DFT results

| Crystal | Symmetry | System | Functional | Remark | Result | expt. |
|---|---|---|---|---|---|---|
| Li2Nb2Se3S | P3m1 | (11-20) surface, 3.4 Å film | PBEsol | doubtful | work function 4.65 eV | - |
| ScSe (scandium monoselenide) | P-6m2, hexagonal | (11-20)-oriented surface, 12.6 Å thick | r²SCAN+rVV10 | - | work function 3.35 eV | - |
| ZrSnS2Se2 | Pmn2_1, orthorhombic | 2D sheet, 2L | r²SCAN+D3(BJ) | - | calculated smallest direct gap 1.063 eV | - |
| SrWO4 (strontium tungstate) | P2/c, monoclinic | (0 1 0)-oriented surface, 17.3 Å thick | HISS | - | calculated smallest direct gap 5.746 eV | - |
| Ag6TaNbTe8 | P-4m2, tetragonal | Ag-site Mn (Mn_Ag) (site 1 of 3), site fraction 1/12 | HSE06 | doubtful | calculated widest gap near the Fermi level 0.586 eV; calculated gap between filled and empty levels 0.586 eV | - |
| Ta2WMo2 | Fmm2 | neutral Mo vacancy (8-fold site), 35-atom cell, from the pure elements | r²SCAN | - | defect formation energy 4.12 eV | - |
| TiSnPtSe6 | P312, trigonal | 2D sheet, 2L | HISS+SOC | - | electron affinity 5.06 eV | - |
| Cu2In3Ga | P-4m2, tetragonal | neutral In-on-Ga antisite defect (In_Ga), 24-atom simulation cell, with respect to the elemental phases | r²SCAN | - | defect formation energy -0.08 eV | - |
| NaBiW2O8 (sodium bismuth tungstate) | C2/m, monoclinic | - | HSE06 | - | calculated band gap 4.22 eV | NaBiW2O8 (alloy, I41/a): band gap = 3.6 eV (10 K, optical transmission) |
| InB2P2As (11-20) surface | P3m1, trigonal | 7.0 Å thick | SCAN+rVV10 | - | electron affinity 4.52 eV | - |
| LaH2I | R-3m, rhombohedral | - | optB88-vdW | - | calculated smallest direct gap 2.427 eV | - |
| Zr2W2C3 | R-3m, rhombohedral | W-site Hf (Hf_W), site fraction 1/8 | HSE06 | - | density of states within about 0.4 eV of the Fermi level 0.251 states/eV per atom | - |
| RhPtCu4 | P4/mmm | - | SCAN+rVV10 | doubtful: it includes the strain energy of another functional's geometry | energy of formation -0.03 eV per atom | - |
| Gd2Te3 (gadolinium(III) telluride) | Pnma, orthorhombic | (0 0 1)-oriented surface, 11.6 Å thick | PBEsol | - | surface energy 0.77 J/m² | - |
| Pt5NiAs | Pmmm, orthorhombic | As-site P (P_As), site fraction 1/4 | HSE06 | doubtful: the run may have ended in a false, metastable or unconverged electronic or spin state | density of states within about 0.4 eV of the Fermi level 0.327 states/eV per atom; largest spin moment on one atom 1.630 μB | - |
| Ru2Pt3 | R-3m, rhombohedral | - | HSEsol | - | calculated band gap 0.00 eV | - |
| Hg3CdS2Te2 | Cm, monoclinic | - | Stillinger-Weber (force field) | - | volume 29.0 Å³ per atom | - |
| Y3Pd2 | R-3, rhombohedral | Y-site Hf (Hf_Y) (10-fold site), site fraction 1/18 | r²SCAN | - | substitution energy 0.75 eV | - |
| Nb2Cu3Al (10-10) surface | P6_3/mmc, hexagonal | 12.8 Å thick | HSE12s | doubtful | spin polarisation near the Fermi level -29.83 % | - |
| FrLiAg2S2 | C2/m, monoclinic | - | HSE06 | - | volume 34.0 Å³ per atom | - |
| LaScO3 (lanthanum scandate) | P2_1/m, monoclinic | (0 0 1)-oriented surface, 6.4 Å thick | PBEsol | - | ionization potential 5.24 eV | - |
| Zr2PtNiGe4 | Pm, monoclinic | Ge-site Ga (Ga_Ge) (next to 2 Ni and 1 Pt), site fraction 1/16 | r²SCAN | doubtful: it includes the strain energy of another functional's geometry | substitution energy -0.25 eV | - |
| PtPdTe4 | C2/m, monoclinic | - | MACE-MPA-0 (machine-learned potential) | - | energy of formation -0.41 eV per atom | - |
| Ca2Zr3O8 | C2/m | (100) surface, 15.7 Å film | SG4 | doubtful: it includes the strain energy of another functional's geometry | surface energy 0.67 J/m² | - |